Computed values

| compound | space group | case | experiment | method | remark | volume [Å³ per atom] |
|---|---|---|---|---|---|---|
| T2-phase NaNbO₃ | - | - | NaNbO3 (Pbcm): volume 11.88 Å³/atom (diffraction) | PET-OMAD-S+D3(BJ) (machine-learned potential) | - | 12 |
| magnesite (MgCO₃) | R3̄c | (0001) biaxial strain, ε = +3% | unstrained MgCO3 (R-3c): volume 9.31 Å³/atom (diffraction) | PET-MAD-S 1.6 (machine-learned potential) | - | 10 |
| Sr₂CaO₃ | P3̄m1 | (0001) biaxial strain, ε = -1.2% | - | revPBE+D3 | - | 16 |
| KMo₂AgC₂ | P6̄m2 | - | - | GGA-PBE | - | 16 |
| GeSi₃O₈ | Immm | under 6 GPa | - | GGA-PBEsol | - | 8 |
| InAlAs₂ | P6̄m2 | - | - | GGA-PBEsol | - | 25 |
| SiO₂ | I4̄ | - | SiO2 (P3221): volume 13.03 Å³/atom (diffraction) | PET-OMAD-S (machine-learned potential) | - | 16 |
| Sc2InGaO6 | R3 | R3 order with 100% unlike pairs | - | GGA-PBE | - | 12 |
| Ga₆N₅P | Cm | (001) biaxial strain, ε = +4.5% | - | MACE-MPA-0 (machine-learned potential) | - | 14 |
| Ta3WC4 | C2/m | +3% biaxial strain in the (001) plane | - | GGA-PBE | - | 11 |
| HgZnS₂ | P6₃mc | under 4.5 GPa | - | GGA-PBE | - | 22 |
| Fe₂PCl | P4mm | - | - | LDA | doubtful | 15 |